First-principles data

| Formula | Symmetry | Case | expt. | Method | Remark | Volume [Å³ per atom] |
|---|---|---|---|---|---|---|
| AgZnGaSe3 | Cm, No. 8 | - | - | r2SCAN | - | 24.2 |
| Tl3H2Br | Immm, No. 71 | external pressure of 1.5 GPa | - | r2SCAN | - | 22.1 |
| Ba5In | P4/mmm, No. 123 | - | - | HSE06 | - | 58.1 |
| alpha-vanadium pentoxide | Pmmn, No. 59 | - | volume 12.65 Å³/atom (diffraction) | r2SCAN | - | 12.7 |
| ordered Sr0.5Ca0.5AgP | P-3m1, No. 164 | - | - | PET-MAD-S 1.6 (machine-learned potential) | - | 22.0 |
| InAuSb2 | Cmmm, No. 65 | - | - | TM | - | 25.1 |
| ordered HgSi0.5Ge0.5Te | Pm, No. 6 | - | - | LDA | - | 24.4 |
| La4Cu3Ge | Pmm2 | +0.8% biaxial strain in the (001) plane | - | HISS | - | 26.4 |
| La3Mg2Ga | P-3m1, No. 164 | - | - | LDA | - | 27.9 |
| magnesium oxide | Fm-3m, No. 225 | +1% [111] uniaxial strain | unstrained MgO (Fm-3m): volume 9.44 Å³/atom (diffraction) | PET-OMat-S (machine-learned potential) | - | 9.7 |
| Al3AsSb2 | Pmm2 | - | - | HSEsol | - | 26.6 |
| V3Cu2 | I4/mmm | at 6 GPa | - | LDA | - | 11.7 |
| Y3LuZr2P6 | Amm2, No. 38 | - | - | PBEsol | doubtful: it relaxed to a cell whose proportions differ from the given one's by over 8% | 20.1 |
| Sn3GeSe4 | Cm | - | - | rVV10 | - | 32.6 |
| strontium stannate | Pm-3m, No. 221 | external pressure of 10 GPa | SrSnO3 (Pnma) at ambient pressure: volume 13.13 Å³/atom (diffraction) | TPSSh | - | 12.8 |
| Fe2PdPt | I-4m2, No. 119 | - | - | r2SCAN | - | 13.9 |
| La2LuScO6 | P2_1/c, No. 14 | - | - | MACE-MPA-0+D3(BJ) (machine-learned potential) | - | 13.8 |
| CoGaSn | F-43m | - | - | r2SCAN | - | 16.9 |
| InAlNSb | P222_1, No. 17 | - | - | HSEsol | doubtful: it relaxed to a cell whose proportions differ from the given one's by over 8% | 20.1 |
| 2H-YCuO2 | P6_3/mmc, No. 194 | - | - | r2SCAN | - | 15.3 |
| ZrSnO4 | C2/c, No. 15 | - | - | SevenNet-l3i5 (machine-learned potential) | - | 11.9 |
| γ-titanium aluminide | - | - | - | GAM | - | 15.8 |
| CaHfNb2B8 | Immm, No. 71 | - | - | r2SCAN | - | 9.9 |
| MoPt2-type WPt2 | - | external pressure of 4 GPa | - | r2SCAN | - | 15.0 |
| TaIrSi | F-43m | - | TaIrSi (Pnma): volume 14.64 Å³/atom (diffraction) | PBEsol | - | 17.1 |
| InBiSe | P21/m | - | - | r2SCAN+rVV10 | - | 32.9 |
| MgCd2ZnS3O | Pm, No. 6 | - | - | MACE-MPA-0 (machine-learned potential) | - | 21.1 |
| Mg2Pd2Al | C2/m, No. 12 | - | - | HSE06 | - | 17.4 |
| RuAl7 | P-1, No. 2 | - | - | r2SCAN | - | 15.0 |
| PdPtAgGa | I4/mmm, No. 139 | - | - | HSE06 | - | 15.4 |
| KAu2P2 | I4/mmm, No. 139 | - | - | rVV10 | - | 20.9 |
| Rb4AgH5 | R-3m, No. 166 | - | - | PET-MAD-S 1.6+D3(BJ) (machine-learned potential) | - | 20.9 |